LDA+U predicts that SnSi3O8 (Immm, No. 71) has a volume of 9 Å³ per atom.
PBEsol gives cubic perovskite calcium titanate (at 6 GPa) a volume of 11 Å³ per atom. When CaTiO3 (Pnma) at ambient pressure is measured, the volume is 11.18 Å³/atom (diffraction).